Computed values

[DFT-PBE] tetragonal TiLa2MgO6 (space group P4/mmm, #123): atomic volume = 12.2 Å3/atom [expt.: TiLa2MgO6 (P21/c): volume = 12.10 Å³/atom (diffraction)]